Simulation summary

When Cs2ZnSnTe2Se2 [C2] is calculated with HSE06 hybrid DFT, the bulk modulus B is 16 GPa.
When Ta4Pt2CoNiCu4Al4 [I-42m] is calculated with DFT-LDA (remark: doubtful: it includes the strain energy of another functional's geometry), the mixing energy relative to Ta2PtNiCu2Al2 and Ta2PtCoCu2Al2 in the P-4m2 structure is -0.452 meV/atom.
We ran r2SCAN+D3(BJ)-ATM on a neutral Ca vacancy (V_Ca) in CaIn5O8 [F-43m] (56-atom supercell) and found that its near-Fermi-level density of states (DOS, window half-width ≈ 0.4 eV) is 0.040 states/eV per atom.
When the (11-20) surface of Ta2Nb2CN3 [P-3m1] (6.1 Å film) is calculated with r2SCAN meta-GGA, the near-Fermi-level density of states (DOS, window half-width ≈ 0.2 eV) is 0.528 states/eV per atom.
When FePd2Zn [P4/mmm] is calculated with SevenNet-l3i5 (machine-learned potential) (remark: without LO-TO splitting), the ω_max(Γ) is 277 cm⁻¹.
We ran MACE-MPA-0 (machine-learned potential) on Au9Cu8Ag [C2/m] (middle pair) and found that its pair interaction energy E_int (negative values indicate attraction) is -0.058 eV.
When the (001) surface of AlSiP3 [Pnma] (6.1 Å film) is calculated with HSE12s, the valence band maximum below the vacuum level is 5.59 eV.
We ran r2SCAN meta-GGA on neutral Ga on the Sb site (Ga_Sb) in Hf3Ti7Ga3Sb3 [P-62m] (32-atom supercell) and found that its average outward movement of the atoms coordinating the defect site is -0.056 angstrom and its displacement d_max of the most displaced host atom is 0.091 angstrom.
We ran HSE06 hybrid DFT on a neutral Al vacancy (V_Al) in LaMn2Al2C [P4/mmm] (24 atoms per supercell, pure elements as reference) (remark: doubtful: it includes the strain energy of another functional's geometry) and found that its energy of formation is 0.76 eV.
When orthorhombic LaGaO3 [Pnma] is calculated with HSE06 hybrid DFT, the cell length a is 5.506 angstrom, the lattice parameter b is 7.780 angstrom and the c lattice constant is 5.505 angstrom. Experimentally, it has a = 5.493 Å (powder XRD, on the paper's own axes).
We ran DFT (PBEsol) on Ge replacing P (Ge_P) (site 1 of 2) in NaYP2O7 [P21] (substitution level 1/8) and found that its total spin magnetic moment of the cell is 0.998 μB and its largest atomic spin magnetic moment is 0.237 μB.
When WIr [Cmmm] is calculated with BEEF-vdW, the calculated bandgap is 0.00 eV.
When a neutral N interstitial defect (N_i) in Cr5S8 [C2/m] (supercell of 26 atoms, under chromium-rich conditions) is calculated with HSE06 hybrid DFT (remark: not the ground state; doubtful: it includes the strain energy of another functional's geometry), the energy of formation is 2.25 eV.
We ran r2SCAN meta-GGA on Zr replacing Ca (Zr_Ca) in CaWO4 [C2/c] (substitution level 1/4) (remark: doubtful) and found that its substitution energy E_sub is 2.11 eV.
We ran CAM-B3LYP on Sr2SnO4 [P42/ncm] and found that its calculated largest spacing between adjacent energy levels near the Fermi level is 7.779 eV and its calculated occupied-unoccupied gap is 7.779 eV. Experimentally, Sr2SnO4 (Cmce) has an optical gap of 4.6 eV (roughly, at an unstated temperature, by optical absorption).
We ran r2SCAN meta-GGA on Ca2YAu3 [Cmmm] and found that its cell length a is 5.069 angstrom, its lattice parameter b is 15.39 angstrom, its c lattice constant is 3.581 angstrom, its density is 9.031 g/cm3, its average distance from each atom to its closest neighbor is 3.057 angstrom and its smallest interatomic separation is 3.008 angstrom.
When a (110) film of TaPt5 (film thickness ~14 Å, {311}-oriented with respect to the parent cubic axes) is calculated with r2SCAN meta-GGA, the near-Fermi-level density of states (DOS, window half-width ≈ 0.2 eV) is 0.606 states/eV per atom.
When a (110)-oriented CrRu5Al4 surface [P4/mmm] (4.2 Å slab) is calculated with r2SCAN meta-GGA (remark: doubtful), the total magnetic moment per atom is 0.43 μB per atom.
When a neutral O interstitial defect (O_i) in Ti4GaAlN2 [P-6m2] (32-atom supercell) is calculated with TM, the near-Fermi-level density of states (DOS, window half-width ≈ 0.4 eV) is 0.416 states/eV per atom.
We ran DFT (PBEsol) on V3Cr4 [R3m] and found that its formation energy per atom is -0.07 eV per atom.
When FrCrSe2 [R3m] is calculated with DFT (PBEsol), the volume is 25.9 Å³ per atom.
When the (10-10) surface of V2FePt6 [P-62m] (12.7 Å film) is calculated with r2SCAN+rVV10 (remark: not the ground state), the near-Fermi-level density of states (DOS, window half-width ≈ 0.2 eV) is 0.783 states/eV per atom, the DOS spin polarization near EF is 13.15 % and the largest atomic spin magnetic moment is 3.416 μB.
When Sc5PS4 [Immm] is calculated with r2SCAN meta-GGA, the near-Fermi-level density of states (DOS, window half-width ≈ 0.2 eV) is 0.462 states/eV per atom.
When CuAlSnSe4 [I-4] is calculated with HSE06 hybrid DFT, the calculated largest spacing between adjacent energy levels near the Fermi level is 1.776 eV and the calculated occupied-unoccupied gap is 1.776 eV. In the lab, CuAlSnSe4 (tetragonal) shows a band gap of 1.9 eV.